Simulation summary

Compound; Space group; Case; Theory; Remark; Computed smallest direct gap [eV]; experiment
Rb3CsCl3I; Pm-3m; -; HSE06@PBE; -; 5.383; -
stishovite (SiO2); #136; -; PBEsol+D3(BJ); -; 5.096; optical gap 8.75 eV (single crystal, 290 K, optical absorption threshold)
TaNbO5 (tantalum niobium oxide); #8; -; GW (G0W0 from PBE); -; 4.462; -
Cd4SSeTe2; #156; -; PBEsol; doubtful: the gap is so narrow that the bands may be crossed or inverted; 0.091; -
CuAg7O4 (copper silver oxide); #166; -; PBE+U; doubtful: the gap is so narrow that the bands may be crossed or inverted; 0.098; -
ordered Sr0.5Ca0.5O; #187; +2% uniaxial strain along [1-100], other dimensions held; PBE0@PBE; -; 5.543; -
ordered MoSe0.75S1.25; #8; -; PBE+D3(BJ); -; 1.272; -
rutile GeO2; -; -; PBE+D3; -; 1.263; band gap 4.68 eV (rutile)
LiBeAs (lithium beryllium arsenide); #129; +2% uniaxial strain along [100]; LDA; -; 1.163; -
SnCdS2; R-3m; on the lattice of SnGeS2; PBEsol; doubtful: the gap is so narrow that the bands may be crossed or inverted; 0.675; -
RbYS2; R-3m; +2% biaxial strain in the (11-20) plane, other dimensions held; HSE06@PBE; -; 4.096; -
AlSbO4; #113; -; PBEsol; -; 2.322; -
SnMgO2 (tin magnesium oxide); #8; -; PBE0@PBE; -; 3.521; -
Hf2SnSiO8; #119; +3% biaxial strain in the (001) plane; LAK; -; 4.083; -
Ruddlesden-Popper Sr2HfO4; #139; -; GW (G0W0 from PBE); -; 5.551; -
SrPbTi2O6 (strontium lead titanium oxide); #123; -3% biaxial strain in the (001) plane, other dimensions held; PBEsol; -; 1.983; -